We ran HSE06@PBE on K2PdC2 (space group P-3m1) and found that its computed energy band gap is 2.3 eV. When K2PdC2 (P-3m1) is measured, the optical gap is 2.55 eV (at the absorption edge's inflection point, at an unstated temperature, by diffuse reflectance, on a powder).

When HfCo$_2$Si$_2$ (space group I4/mmm) is calculated with GGA-PBE, the density of states within about 0.2 eV of the Fermi energy is 0.526 states/eV per atom, the unscreened plasma energy averaged over polarisation directions is 4.378 eV, the ab-plane unscreened plasma frequency is 3.654 eV, the intraband plasma frequency ω$_p$ (E ∥ c) is 5.550 eV, the orientationally averaged ρλ figure of merit is 12.38 10⁻¹⁶ Ω m² and the basal-plane ρλ is 16.36 10⁻¹⁶ Ω m².

When CuAu-ordered GaAlN$_2$ is calculated with DFT-LDA, the minimum optical phonon frequency ω$_{min}$ at the Γ point (imaginary modes negative) is 253.8 cm-1.

We ran DFT-LDA on Al$_3$Ga$_2$Sb$_3$As$_2$ (space group R3m) and found that its E$_{form}$ is -0.2 eV per atom.

When FeIr3 (space group Pm-3m) is calculated with optB88-vdW (remark: not the ground state), the density of states within about 0.2 eV of the Fermi energy is 1.244 states/eV per atom, the mean carrier speed at the Fermi energy is 3.216 10⁵ m/s, the spin polarization near E$_F$ is 32.06 % and the highest spin magnetic moment among all atomic sites is 2.735 μ_B.

When Si9Ge3N16 (space group P1) (-1.5% biaxial strain in the (100) plane) is calculated with r²SCAN, the strain energy per atom is 7.319 meV per atom and the average in-plane stress (σ$_{xx}$ + σ$_{yy}$)/2 (tensile > 0) is -7.243 GPa.

We ran HSE on Y$_3$LuO$_6$ (space group R3) and found that its computed E$_g$^dir is 6.087 eV.

When rock salt MgSe is calculated with r2SCAN+rVV10, the computed energy band gap is 2.4 eV. As measured, MgSe (zinc blende, F-43m) has a band gap of 4.05 eV (300 K).

We ran GGA-PBEsol on SnSi3O8 (space group P2/m) (-0.75% uniaxial strain along [001]) and found that its effective mass of electrons is 0.41 mₑ.

When C (space group Fd-3m) (at 2 GPa) is calculated with PBE0, the computed E$_g$^dir is 7.853 eV. In the lab, C (diamond, Fd-3m) at ambient pressure shows a smallest direct gap of 7.3 eV (298 K).

When WC-type MoC (-1% [0001] uniaxial strain) is calculated with GGA-PBE, the computed energy band gap is 0.0 eV. In the lab, unstrained MoC (phase not stated) shows a band gap of 0 eV (a metal, no gap).

When Rb$_2$CdF$_2$Cl$_2$ (space group P4/mmm) is calculated with r²SCAN (remark: doubtful: it includes the strain energy of another functional's geometry), the E$_{form}$ is -2.3 eV per atom.

When BiFeO$_3$ (space group R3m) is calculated with PBE+U, the magnetic moment per atom is 1.0 μ_B/atom. Experimentally, BiFeO3 (perovskite) has a saturation moment per atom of 0.01 μB (in a saturating field, 5 K, weak ferromagnetism of canted antiferromagnet, epitaxial film, SQUID magnetometry).

We ran GGA-PBEsol on ScCuOTe (space group Pmm2) and found that its E$_{form}$ is -1.4 eV per atom.

We ran SevenNet-l3i5+D3(BJ) (machine-learned potential) on Mg2GeSnO6 (space group Cc) and found that its B$_0$ is 89 GPa.

We ran GGA-PBE on MnPt2Pd9 (space group P-3m1) (remark: doubtful) and found that its magnetic moment per atom is 0.4 μ_B/atom.

When diamond cubic Si (space group Fd-3m) is calculated with MACE-MPA-0 (machine-learned potential), the B$_0$ is 86 GPa. In the lab, Si (Fd-3m) shows a bulk modulus of 98 GPa (cubic diamond, 298 K).

We ran HSE06@PBE on a 2D slab of Bi$_4$Te$_3$Se$_3$ and found that its computed energy band gap is 1.3 eV.

We ran MACE-MPA-0 (machine-learned potential) on NaSrIn$_3$P$_4$ (space group P$\bar{4}$3m) and found that its B$_0$ is 47 GPa.

When Pb$_3$Zr$_2$TiO$_9$ (space group Amm2) is calculated with r²SCAN, the V/N is 14 Å³/atom.

We ran CHGNet 0.3.0 (machine-learned potential) on rock salt LaSe (space group Fm$\bar{3}$m) and found that its V/N is 29 Å³/atom. In experiments on it, the volume is 27.60 Å³/atom (diffraction).

We ran WC on cubic perovskite BaZrO$_3$ and found that its V/N is 15 Å³/atom. Experimentally, BaZrO3 (Pm-3m) has a volume of 14.73 Å³/atom (diffraction).

When Ag (space group Fm$\bar{3}$m) is calculated with PET-OMAD-S (machine-learned potential), the V/N is 17 Å³/atom. Experimentally, it has a volume of 17.06 Å³/atom (diffraction).

When Zr$_2$Nb$_2$CN$_3$ (space group I4/mmm) (at p = 10 GPa) is calculated with r²SCAN, the unit cell dimension a is 4.483 Å, the unit-cell parameter c is 8.946 Å, the density is 7.799 g cm⁻³, the average nearest-neighbor distance is 2.197 Å and the mean Zr-site bond distance (CN = 6) is 2.240 Å.

When Ga$_2$AlN$_3$ (space group P3m1) (17% unlike-species pairs, P3m1 ordering) is calculated with GGA-PBE, the unit cell dimension a is 3.188 Å, the unit-cell parameter c is 15.52 Å, the density is 5.067 g cm⁻³ and the average nearest-neighbor distance is 1.936 Å.

When Cu2Tl2SSe3 (space group C2) is calculated with r²SCAN (remark: doubtful), the density of states within about 0.2 eV of the Fermi energy is 0.041 states/eV per atom.

When LiAgCl$_2$ (space group R$\bar{3}$m) is calculated with GGA-PBEsol, the single-crystal elastic constant C11 is 29.03 GPa, the single-crystal elastic constant C12 is 10.55 GPa, the single-crystal elastic constant C13 is 17.73 GPa, the single-crystal elastic constant C33 is 126.2 GPa and the single-crystal elastic constant C44 is -1.56 GPa.

When Na$_5$Cr$_2$F$_{13}$ (space group C2/m) is calculated with PBE+U, the unit cell dimension a is 11.30 Å, the lattice parameter b is 5.436 Å, the unit-cell parameter c is 8.300 Å and the conventional unit cell angle β is 96.80 °.

When Ti$_2$Cl$_3$I$_3$ (space group Pm) (+2.25% strain along [010], no Poisson relaxation) is calculated with vdW-DF-cx, the highest spin magnetic moment among all atomic sites is 0.001 μ_B, the strain energy per atom is 2.446 meV per atom and the σ (uniaxial, tension positive) is 1.338 GPa.

We ran GGA-PBEsol on Mg$_4$ZrSnO$_8$ (space group P2/m) (ε$_{biax}$ = +3% in the (001) plane) and found that its effective mass of electrons is 0.38 mₑ.

We ran r²SCAN on La$_3$NbO$_7$ (space group Cmcm) and found that its unit cell dimension a is 11.18 Å, its lattice parameter b is 7.556 Å, its unit-cell parameter c is 7.778 Å, its density is 6.282 g cm⁻³, its average nearest-neighbor distance is 2.159 Å and its shortest O–neighbor distance in the first coordination shell is 1.992 Å. As measured, it has a = 11.176, b = 7.639, c = 7.761 Å (polycrystal, X-ray diffraction, on the paper's own axes).

We ran GGA-PBEsol on In$_4$AsSb$_3$ (space group Amm2) and found that its minimum optical phonon frequency ω$_{min}$ at the Γ point (imaginary modes negative) is 29.50 cm-1.